TaCoGa2 [Cmcm] was studied in HSE, where its volume equals 14.0 Å³ per atom.
Within GGA-PBEsol, CdSiN2 [I-42d] (-2.4% biaxial strain in the (001) plane) is found to have a volume of 11.6 Å³ per atom.
Within rev-vdW-DF2, ZrPt2S3Se3 [P3m1] is found to have a volume of 21.1 Å³ per atom.
Within r²SCAN, CsSrCO3F [P-6m2] is found to have a volume of 17.7 Å³ per atom.
Within GGA-PBEsol, Pd3PtTe6 [R3m] is found to have a volume of 23.1 Å³ per atom.
Cd2InSbO6 [R3] (+0.75% uniaxial strain along [0001]) was studied in HSE, where its volume equals 12.6 Å³ per atom.
ZrScTi2V2Ru2 [P-4m2] was studied in GGA-PBEsol, where its volume equals 15.9 Å³ per atom.
TiMo4Co [C2/m] was studied in GGA-PBEsol, where its volume equals 14.6 Å³ per atom.
In2SnGeGa2Se6 [Amm2] (+0.75% biaxial strain in the (001) plane) was studied in GGA-PBEsol, where its volume equals 23.2 Å³ per atom.
CoPt2Cu2 [P-3m1] (+1.2% uniaxial strain along [0001]) was studied in GGA-PBEsol, where its volume equals 13.0 Å³ per atom.
ordered MgSe0.5Te0.5 [Cm] (P3m1 order) was studied in r²SCAN, where its volume equals 29.8 Å³ per atom.
Within HSE, Li2MgSnTe4 [I-4] is found to have a volume of 32.8 Å³ per atom.
NaScS2 [R-3m] was studied in optPBE-vdW, where its volume equals 20.4 Å³ per atom.
beta-tungstia [Pbcn] (+2.4% uniaxial strain along [001]) was studied in r²SCAN, where its volume equals 13.6 Å³ per atom. In experiments on unstrained WO3 (P21/c), the volume is 13.22 Å³/atom (diffraction).
C20H10N2 [P-1] (at 6 GPa) was studied in rVV10 (remark: doubtful: the cell isn't fully relaxed), where its volume equals 8.2 Å³ per atom. Experimentally, C20H10N2 (P-1) at ambient pressure has a volume of 10.24 Å³/atom (100 K, diffraction).
Cd4ZnS4Se [R3m] was studied in SevenNet-0 (machine-learned potential), where its volume equals 25.7 Å³ per atom.